Calculated properties

DFT (PBEsol) gives MnNi2AuN (space group P4/mmm) a density of states within about 0.4 eV of the Fermi level of 0.711 states/eV per atom, a spin polarisation near the Fermi level of -10.70 %, a highest zone-centre vibration of the computed cell of 636.1 cm⁻¹ and a largest spin moment on one atom of 2.896 μB.

SevenNet-l3i5 (machine-learned potential) predicts that cesium neodymium selenide (CsNdSe2) (space group R-3m) has an energy of formation of -1.74 eV/atom.

DFT (r2SCAN) predicts that magnesium germanium nitride (space group R-3m) has an energy of formation of 0.04 eV/atom.

DFT (r2SCAN) gives hafnium zirconium gallium oxide (Hf5ZrGa3O3) (space group Cm) a density of states within about 0.4 eV of the Fermi level of 0.616 states/eV per atom, a highest zone-centre vibration of the computed cell of 447.5 cm⁻¹ and an energy of mixing from Hf2GaO and Zr2GaO in the R3m structure of -2.346 meV/atom.

DFT (PBEsol) predicts that Sb2O5 (space group Fdd2) (+2% biaxial strain in the (001) plane) has a lowest optical phonon at the zone centre (negative if imaginary) of 92.29 cm⁻¹.

PBEsol+DMFT predicts that sodium nickel oxide (Na2NiO2) (space group P-3m1) has a largest lasting moment of a d shell in the paramagnet of 1.787 μB, a largest instantaneous moment of a d shell of 1.852 μB and a mass enhancement of the quasiparticles of 2.754.

hybrid DFT (HSE06) gives barium indate (space group P21/c) (constrained to the Ba2Bi2O5 lattice) a calculated band gap of 2.35 eV. In the lab, Ba2In2O5 (Ima2) shows an optical gap of 2.94 eV (at an unstated temperature, by diffuse reflectance spectroscopy, on a polycrystal).

PET-OMAD-S (machine-learned potential) gives intermetallic BaMgPd2Ag2 (space group P-3m1) (remark: without LO-TO splitting) a top optical phonon of 205 cm-1.

DFT (PBEsol) gives intermetallic YPt2Al3 (space group P6/mmm) a density of states within about 0.2 eV of the Fermi level of 0.410 states/eV per atom, a shear modulus (Hill average) of 75.98 GPa, a Young's modulus (Hill average) of 193.2 GPa, an elastic constant C11 of 219.4 GPa, an elastic constant C12 of 84.87 GPa and an elastic constant C13 of 91.11 GPa.

revTPSS predicts that intermetallic LiMgPdSn (space group F-43m) has an energy of formation of -0.61 eV/atom.

DFT (r2SCAN) predicts that Cu2Si (space group Immm) has a lattice constant a of 2.725 Å, a lattice constant b of 3.553 Å, a lattice constant c of 7.412 Å, a density of 7.179 g/cm³ and a mean distance to the nearest neighbour of 2.468 Å.

DFT (r2SCAN) gives platinum monosulfide (space group P42/mmc) (+2% uniaxial strain parallel to [100]) a lowest optical phonon at the zone centre (negative if imaginary) of 107.1 cm⁻¹, a mean lattice thermal conductivity at 300 K of 71.86 W/(m K), a lattice thermal conductivity across the c axis at 300 K of 74.44 W/(m K), a lattice thermal conductivity along the c axis at 300 K of 66.72 W/(m K) and a mean lattice thermal conductivity at 300 K with a single isotope of each element of 75.50 W/(m K).

rev-vdW-DF2 gives AgZnIn2 (space group Amm2) (remark: doubtful: it includes the strain energy of another functional's geometry) an energy of formation of 0.03 eV/atom.

hybrid DFT (HSE06) predicts that Sr2PtO4 (space group Cmmm) has a calculated smallest direct gap of 2.830 eV and a hole mass (harmonic mean over directions) of 1.420 m_e.

hybrid DFT (HSE06) gives antifluorite dimagnesium carbide a lowest optical phonon at the zone centre (negative if imaginary) of 381.4 cm⁻¹.

DFT (r2SCAN) predicts that rocksalt indium(III) phosphide (space group Fm-3m) (under uniaxial strain of -2.25% in the [111] direction, other dimensions fixed) (remark: without LO-TO splitting) has a top optical phonon of 173 cm-1. When InP (F-43m) is measured, the highest zone-centre phonon is 304 cm⁻¹ (at room temperature, by Raman scattering, on a single crystal).

HSE06+BSE predicts that barium tantalum niobium oxide (BaTaNbO6) (space group Cm) (under uniaxial strain of +1.5% in the [001] direction, other dimensions fixed) has a binding energy of the lowest direct exciton of 1.169 eV, an energy of the lowest bright exciton of 4.404 eV and a refractive index at 589 nm with excitons of 2.067.

hybrid DFT (HSE06) gives AsB2P (space group R3m) (m/n superlattice, m = 1, n = 1) a calculated band gap of 1.76 eV.

PBEsol+SOC predicts that gadolinium tantalate (space group P2/c) (biaxial ε∥ = -1%, (001) plane) has a net moment of 1.16 μB/atom. As measured, unstrained GdTaO4 (C2/c) has a saturation moment per atom of 1.147 μB (powder, saturating magnetisation at 2 K and 9 T).

PET-OMat-S (machine-learned potential) gives tantalum titanium vanadium nitride (TaTiVN3) (space group P3) a shear modulus (Hill average) of 144.5 GPa, a Young's modulus (Hill average) of 367.9 GPa, an elastic constant C11 of 448.1 GPa, an elastic constant C12 of 208.0 GPa, an elastic constant C13 of 134.2 GPa and an elastic constant C33 of 583.2 GPa.

PET-OMAD-S (machine-learned potential) gives cadmium lead telluride (CdPbTe2) (space group R-3m) (remark: without LO-TO splitting) a top optical phonon of 123 cm-1.

DFT (PBEsol) gives lithium platinum oxide (Li2PtO2) (space group Immm) a calculated band gap of 1.62 eV.

DFT (PBEsol) gives ordered AlP0.375As0.5Sb0.125 (space group Pm) an energy of formation of -0.42 eV/atom.

DFT (PBEsol) predicts that intermetallic TaIrAu (space group Imm2) has a volume of 15.9 Å³/atom.